Simulation summary

Formula & Space group & System & Method & Remark & Result & observed \\
\hline
gamma-TiCu & P4/nmm & at 3 GPa & EAM (force field) & without LO-TO splitting & highest optical phonon frequency at Γ 280 cm⁻¹ & - \\
ordered Ge0.25Si0.75 & R3m, no. 160 & -0.75% isotropic strain within the (0001) plane & DFT-PBEsol & - & lowest ω_opt(Γ) (< 0 if imaginary) 89.88 cm⁻¹ & - \\
niobium monoarsenide & I4_1md, no. 109 & - & MACE-MPA-0+D3(BJ) (machine-learned potential) & - & B0 237 GPa & bulk modulus = 179.6 GPa (tetragonal, powder, 300 K, high-pressure XRD) \\
TaW3S8 & Pmm2 & at 4 GPa & r2SCAN+D3(BJ) & - & D(E) averaged from about 0.4 eV below to about 0.4 eV above EF 0.199 states/eV per atom & - \\
InSc2YN4 & P2/m, no. 10 & - & PET-OMAD-S (machine-learned potential) & - & volume 12 Å3/atom & - \\
As4P3Br3 & - & two-dimensional crystal, uniaxial strain εxx = -2.4%, x ∥ shortest lattice vector & DFT-PBE & doubtful & electron affinity 4.4 eV & - \\
TiMo & Pm-3m, no. 221 & same cell size and shape as NbTi & DFT-PBE & - & c44 2.33 GPa; Poisson's ratio from the Hill-averaged bulk and shear moduli 0.470; longitudinal sound velocity vl (polycrystalline) 4.291 km/s; speed of sound (shear waves, polycrystal) 1.025 km/s; elastic-constant Debye temperature TD 134.2 K & - \\
ordered Mo0.75W0.25Se2 & Imm2, no. 44 & - & DFT (LDA) & doubtful: it includes the strain energy of another functional's geometry & ΔEf -0.7 eV per atom & - \\
ordered Si0.125Ge0.875 & Amm2, no. 38 & uniaxial strain ε = -1% along [010] & GFN1-xTB (tight binding) & - & volume 24 Å3/atom & - \\
VTiHf2Si4 & Pmm2, no. 25 & - & DFT-PBE & - & D(E) averaged from about 0.2 eV below to about 0.2 eV above EF 0.646 states/eV per atom & - \\
Pd2CsO3 & R-3m, no. 166 & - & RPBE & - & electron effective mass m* 3.99 m_e & - \\
Sn3S2Se4 & C2/m & C2/m order with 44% unlike pairs & PET-OMat-S+D3(BJ) (machine-learned potential) & - & ΔEf -0.4 eV per atom & - \\